RbPCl6 (space group C2/m, monoclinic) | PBEsol | calculated minimum direct energy gap 1.835 eV
B1 aluminium nitride, +0.5% biaxial strain in the (001) plane | LC-ωPBE | calculated minimum direct energy gap 12.99 eV [measured: AlN (F-43m): smallest direct gap = 5.93 eV (film, spectroscopic ellipsometry)]
La2ZnNiO6 (space group R-3) | r2SCAN | calculated minimum direct energy gap 1.492 eV
LiPF6 (space group Fm-3m) | HSE06 | calculated minimum direct energy gap 10.10 eV